Simulation summary

* Sr2LaGa11O20 (space group Cm): an optimally tuned hybrid (PBE-based) SR exact-exchange weight from optimal tuning 28.8 %, Wannier spread Ω of the orbital used for tuning 1.07 Å²
* Co8NbHf3 (space group R3m, rhombohedral): r2SCAN net magnetization 0.77 μB per atom
* SrNaP (space group P-62m, hexagonal): r2SCAN+rVV10 calculated density 3.14 g/cm^3, decomposition energy (negative if stable) -87 meV per atom, cohesion energy 3.21 eV atom⁻¹
* Sr6P3N(21-31) (space group R-3, rhombohedral): r2SCAN γ_surf 0.61 J m-2
* BiLu12Sb3O28 (space group C2/m, monoclinic): r2SCANh net magnetization 0.00 μB per atom
* cubic perovskite barium metasilicate: r2SCAN+rVV10 average volume per atom 10.8 Å^3/atom
* GaZn3Sr (space group I4mm, tetragonal): PBEsol average volume per atom 19.5 Å^3/atom
* RbSmSe2 (space group R-3m): r2SCAN+rVV10 heat of formation -2.04 eV atom⁻¹
* molybdenum ditelluride(0001) (space group P6_3/mmc, hexagonal): HSE06, as a correction to r2SCAN+rVV10 ionization potential from the HSE06 hybrid functional 4.82 eV, HSE06 electron affinity 3.94 eV; vs measured: ionisation energy = 4.9 eV ((0001) face, photoemission); MoTe2 (P63/mmc): electron affinity = 4.14 eV (film, 5.6 nm, UPS valence edge combined with the Tauc gap)
* silicon monosulfide (space group Cmcm, orthorhombic): HSE06 net magnetization 0.00 μB per atom
* InZn3Y4 (space group Im-3m, cubic): r2SCAN heat of formation -0.43 eV atom⁻¹
* CrB-type AlHf(111): r2SCAN γ_surf 1.85 J m-2
* Mg2AgGa3 (space group Cmcm), (201) surface: r2SCAN γ_surf 0.59 J m-2
* AlYSe3 (space group Pm, monoclinic): HSE06 calculated bandgap energy 2.49 eV
* Hf2ScN3 (space group P-3m1, trigonal): r2SCAN surface energy γ of the lowest-energy face in its most stable termination at the nitrogen-rich limit 1.65 J m-2
* Zn3Ni4V (space group P4/mmm, tetragonal): r2SCAN average volume per atom 11.6 Å^3/atom
* Be2Ca3Si4 (space group C2/m, monoclinic): r2SCAN net magnetization 0.00 μB per atom
* V2TaC2 (space group P-3m1, trigonal), treated as non-magnetic: r2SCAN calculated density 9.12 g/cm^3, cohesion energy 7.04 eV atom⁻¹, DOS at the Fermi level 0.554 per eV per atom
* FeMn2Ge(110) (space group F-43m, cubic): r2SCAN (remark: on (110), N next to Mn, H to Fe and Mn) E_ads(dissociated NH3, adjacent fragments, r2SCAN) -1.43 eV
* AlPd2Sr(011) (space group Pnma, orthorhombic): r2SCAN WF 2.15 eV
* ordered GeSe0.5S0.5 (space group P2_1/m, monoclinic): r2SCAN+rVV10 shear modulus of elasticity 22 GPa, modulus of elasticity 52 GPa
* TmRhZn (space group Pnma), (210) surface: the study of adsorption in BEEF-vdW (on RPBE's structures) standard deviation of the carbon adsorption energy over the BEEF-vdW ensemble 0.25 eV, standard deviation σ_BEEF of the binding energy of adsorbed CH3 0.12 eV, BEEF-vdW ensemble spread of the difference between the C* and CH3* binding energies 0.24 eV
* Ca3Ga2Ge3O12 (space group Ia-3d), (110) surface: r2SCAN γ_surf 1.60 J m-2
* BiTa7O19 (space group P-6c2): r2SCAN bulk modulus B 200 GPa
* nickeline (NiAs) (space group P63/mmc): r2SCAN calculated density 7.87 g/cm^3, cohesion energy 4.05 eV atom⁻¹, DOS at the Fermi level 0.464 per eV per atom; vs measured: density = 7.77 g/cm³ (niccolite, hexagonal)
* In2La (space group Imma, orthorhombic): r2SCAN bulk modulus B 57 GPa
* Hg2GeTe4 (space group I-4), (110) surface: r2SCAN+rVV10 γ_surf 0.44 J m-2
* Ti9O2N4 (space group P-3c1, trigonal): r2SCAN surface energy for the energetically favored orientation and termination 2.05 J m-2, work function Φ for the most stable facet and termination 3.48 eV
* AlCo2Ge2(0001) (space group P-3m1, trigonal): the study of adsorption in HSE06+D4 (starting from r2SCAN's structures) adsorption energy of hydrogen from HSE06 with the D4 dispersion correction -0.21 eV, E_ads of CO (HSE06+D4) -1.29 eV, HSE06+D4 adsorption energy difference ΔE_H* − ΔE_CO* 1.08 eV
* W17VSe36 (space group P-6m2, hexagonal): HSE06+D3 average volume per atom 18.8 Å^3/atom
* VGaO2 (space group C2/m, monoclinic): r2SCAN+U heat of formation -1.89 eV atom⁻¹
* Rh3SmC (space group Pm-3m, cubic): r2SCAN shear modulus of elasticity 76 GPa, modulus of elasticity 202 GPa